Simulation summary

r²SCAN+U predicts that NiTiTeO₆ (space group P-31c, trigonal) has a cell volume per atom of 10.9 Å³/atom.

r²SCAN predicts that Ni2CuZn2Bi (space group P4/nmm) has a cell volume per atom of 15.5 Å³/atom.

r²SCAN predicts that CsY₄SnSe₄ (space group R-3m, rhombohedral) has a cell volume per atom of 28.7 Å³/atom.

r²SCAN+U+rVV10 predicts that WMoO₆ (space group P-1, triclinic) has a cell volume per atom of 12.6 Å³/atom.

r²SCAN gives CuAlZrSiN₄ (space group Pc, monoclinic) a cell volume per atom of 11.4 Å³/atom.

r²SCAN+rVV10 predicts that NaPtGa₂ (space group P-3m1, trigonal) has a cell volume per atom of 17.9 Å³/atom.

r²SCAN gives Sc2Zr3PbB8Bi (space group P3m1) a cell volume per atom of 13.6 Å³/atom.

r²SCAN gives LuCoGa (space group Pnma, orthorhombic) a cell volume per atom of 17.1 Å³/atom.

r²SCAN+rVV10 predicts that In₇AlAs₈ (space group P3m1, trigonal) has a cell volume per atom of 27.4 Å³/atom.

r²SCAN predicts that KCuSe (space group P6₃/mmc, hexagonal) has a cell volume per atom of 24.1 Å³/atom. Measurements on it find a volume of 24.06 Å³/atom (diffraction).

r²SCAN predicts that LiY₂AsO₆ (space group P2₁/c, monoclinic) has a cell volume per atom of 10.7 Å³/atom.

r²SCAN predicts that Nb₄V₃C₆ (space group R3, rhombohedral) has a cell volume per atom of 11.2 Å³/atom.

r²SCAN+rVV10 predicts that YSi (space group Cmcm, orthorhombic) has a cell volume per atom of 22.1 Å³/atom.

r²SCAN gives Cu₆Al₁₉S₃₂ (space group P-42m, tetragonal) a cell volume per atom of 20.1 Å³/atom.

r²SCAN predicts that WSi₂N₄ (space group P6₃/mmc, hexagonal) has a cell volume per atom of 10.5 Å³/atom.

GGA-PBEsol gives V₂WRu (space group Fm-3m, cubic) a cell volume per atom of 13.6 Å³/atom.

r²SCAN gives Y₂PaRu (space group Pnma, orthorhombic) a cell volume per atom of 27.2 Å³/atom.

r²SCAN+rVV10 gives Zn₂Sn₂SbP₃ (space group C2, monoclinic) a cell volume per atom of 24.3 Å³/atom.

r²SCAN gives Pt₂CuAg (space group R-3m, rhombohedral) a cell volume per atom of 14.8 Å³/atom.

r²SCAN predicts that Ac₂ScGaO₆ (space group R-3, rhombohedral) has a cell volume per atom of 13.1 Å³/atom.

r²SCAN gives Ni₃Nb₇O₂₀ (space group Cmmm, orthorhombic) a cell volume per atom of 11.3 Å³/atom.

HSE06+D3 gives Sn₃WTe₃Se₂ (space group Pc, monoclinic) a cell volume per atom of 25.9 Å³/atom.

r²SCANh predicts that Ga₂Ge₂O₇ (space group P2₁/c, monoclinic) has a cell volume per atom of 11.7 Å³/atom.

r²SCAN predicts that LiSrGaAl₂N₄ (space group P-1, triclinic) has a cell volume per atom of 11.7 Å³/atom.

r²SCAN predicts that Sr₃LaH₉ (space group P3m1, trigonal) has a cell volume per atom of 15.0 Å³/atom.

r²SCAN+U predicts that MgNi₂O₃ (space group R3m, rhombohedral) has a cell volume per atom of 9.2 Å³/atom.

r²SCAN+rVV10 predicts that Cs2Ba25Ti2O28 (space group I4mm) has a cell volume per atom of 21.8 Å³/atom.

r²SCAN gives InZr₃S₆ (space group P-31m, trigonal) a cell volume per atom of 27.0 Å³/atom.

r²SCAN predicts that CsMgAlH6 (space group Imma) has a cell volume per atom of 12.7 Å³/atom.

r²SCAN predicts that Cu₂SiSe₃ (space group Cc, monoclinic) has a cell volume per atom of 20.7 Å³/atom.

r²SCAN gives Ti₂Au₂C (space group R-3m, rhombohedral) a cell volume per atom of 14.7 Å³/atom.

HSEsol predicts that Cs₇CuPt₄Br₈Cl₁₆ (space group Cm, monoclinic) has a cell volume per atom of 32.2 Å³/atom.